* Ga4P2AsSb (Amm2), +1.5% uniaxial strain along [100]: SevenNet-0 (machine-learned potential) strain energy 1.144 meV/atom, uniaxial stress (tension positive) 1.043 GPa
* ScIn2YN4 (P3m1): MACE-MPA-0+D3(BJ) (machine-learned potential) average volume per atom 15.7 Å³/atom
* TiW (Cmmm), +2% biaxial strain in the (010) plane: PET-OMAD-S (machine-learned potential) strain energy 7.355 meV/atom, average in-plane stress (tensile positive) 3.625 GPa
* MnFe7 (Cmmm), +1% biaxial strain in the (010) plane, other dimensions held: LDA (VWN) DOS within ~0.2 eV of EF 1.080 states/eV per atom, spin polarisation in the vicinity of the Fermi level 43.05 %, maximum local spin moment 2.162 Bohr magnetons
* rhombohedral Ba2BiTaO6, -1% biaxial strain in the (0001) plane: DFT-LDA electron effective mass 0.45 mₑ
* MnPS3 (C2/m), +5.4% shear strain between [010] and [100]: DFT-LDA maximum local spin moment 3.984 Bohr magnetons [experiment: unstrained MnPS3 (C2/m): ordered moment 4.43 μB (for Mn, by neutron diffraction)]
* 9R-BaMnO3: LDA+U (remark: not the ground state) maximum local spin moment 2.964 Bohr magnetons [experiment: BaMnO3 (hexagonal, P63/mmc): ordered moment 3 μB (for Mn, 1.8 K)]
* zinc-blende CdTe (F-43m), on the lattice of HgTe: DFT (PBE) electron effective mass 0.06 mₑ [experiment: unstrained CdTe (F-43m): electron mass 0.1 m_e (298 K)]